Calculations on hexagonal Laves phase YOs2 with vdW-DF2 yield a spin moment at the Os site of 0.00 μB.
Calculations on hexagonal Laves phase ScOs2 with HSE06 yield a spin moment at the Os site of 0.00 μB.
With PBE, we obtain for beta-pyrochlore RbOs2O6 a spin moment at the Os site of 0.00 μB.
Calculations on OsO2 (space group P42/mnm, #136) with MS2 yield a spin moment at the Os site of 0.00 μB.
Calculations on CsOs2O6 (space group Fd-3m, #227) with vdW-DF2 yield a spin moment at the Os site of 0.00 μB.
With RPBE, we obtain for LiCa3OsO6 (space group R-3c, #167) a spin moment at the Os site of 1.29 μB. Experiment gives it an ordered moment of 2.2 μB (for Os, neutron powder diffraction).
With LAK, we obtain for C14 LaOs2 a spin moment at the Os site of 0.79 μB.
With revPBE, we obtain for NaOsO3 (space group Pnma) a spin moment at the Os site of 0.81 μB. In experiments on NaOsO3 (Pnma), the ordered moment is 1 μB (perovskite, for Os).